First-principles data

formula	space group	theory	remark	cell volume per atom [A^3/atom]	measured
dicobalt boride	I4/mcm	DFT-r2SCAN	-	8.6	volume 8.85 Å³/atom (diffraction)
α-Ta5Si3	I4/mcm	r²SCAN0	-	15.6	volume 15.44 Å³/atom (diffraction)
β-Ga2Se3	Cc	RPBE	-	27.9	volume 24.56 Å³/atom (diffraction)
Cr3B4	Immm	rev-vdW-DF2	-	7.9	volume 8.20 Å³/atom (diffraction)
Heusler Mn2VGa	Fm-3m	MACE-MPA-0 (a learned potential that was trained on PBE), at its own relaxed structure and not DFT's	-	12.5	volume 14.15 Å³/atom (diffraction)
Ba2YInTe5	Cmc21	DFT-PBEsol	-	34.9	volume 35.49 Å³/atom (153 K, diffraction)
SmPO4	P21/c	DFT-PBEsol	-	11.8	volume 11.76 Å³/atom (diffraction)
Nb2CAs MAX phase	-	MS2	-	14.2	-
cotunnite-type lead bromide	-	rev-vdW-DF2	-	30.6	volume 30.32 Å³/atom (diffraction)
YCd4O(BO3)3	Cm	DFT-HSE06	-	11.9	volume 11.94 Å³/atom (293 K, diffraction)
cubic sodium chlorate	-	optB88-vdW	-	14.0	volume 14.18 Å³/atom (diffraction)
zinc tantalate	P42/mnm	r²SCAN+D3	-	11.4	ZnTa2O6 (Pbcn): volume 11.32 Å³/atom (diffraction)
stannite Cu2CdSnSe4	I-42m	revPBE	-	26.1	volume 24.26 Å³/atom (diffraction)
B11 TiAg	P4/nmm	DFT-r2SCAN	-	17.2	TiAg (P4/mmm): volume 17.17 Å³/atom (diffraction)
fluorite CdF2	Fm-3m	r²SCAN+D3	-	12.9	volume 13.03 Å³/atom (diffraction)
Nd2Te3	Pnma	MS2	-	31.9	volume 31.72 Å³/atom (153 K, diffraction)
inverse spinel cobalt ferrite	Imma	r²SCAN+U, at 300 K with vibrations	-	10.7	-
Tl2Te	C2/c	DFT-PBE	-	36.2	volume 32.68 Å³/atom (293 K, diffraction)
perovskite rubidium manganese fluoride	-	DFT (LDA)	-	14.0	-
inverse spinel magnesium indium sulfide	Imma	DFT-PBEsol	-	21.9	MgIn2S4 (Fd-3m): volume 21.80 Å³/atom (diffraction)
terbium nitride	Fm-3m	r²SCANh	-	14.9	volume 15.01 Å³/atom (diffraction)
NbCo3	P63mc	vdW-DF-cx	-	11.9	-
Co3Al2Si3O12	Ia-3d	r²SCAN0	-	9.2	volume 9.40 Å³/atom (diffraction)
marcasite-type osmium diphosphide	-	revPBE	-	15.1	volume 14.45 Å³/atom (120 K, diffraction)
Cr3Ir	Pm-3n	LAK	-	13.9	volume 12.71 Å³/atom (diffraction)
SrCd2Sb2	P-3m1	AM05	-	29.9	volume 30.04 Å³/atom (diffraction)
eulytine (bismuth orthosilicate)	-	rev-vdW-DF2	-	14.5	volume 14.32 Å³/atom (diffraction)
fluorite-type titanium hydride	-	DFT-r2SCAN	-	7.2	volume 7.25 Å³/atom (diffraction)
Zn2MoO4(SeO3)	P21	B3LYP	it relaxed far from the starting structure	16.5	volume 13.87 Å³/atom (293 K, diffraction)
LiInS2	Pna21	SCAN	-	22.7	volume 22.43 Å³/atom (diffraction)
KInSe2	C2/c	rVV10	it relaxed far from the starting structure	32.4	volume 31.17 Å³/atom (diffraction)
romarchite (tin monoxide)	-	DFT-r2SCAN	-	18.0	volume 17.48 Å³/atom (diffraction)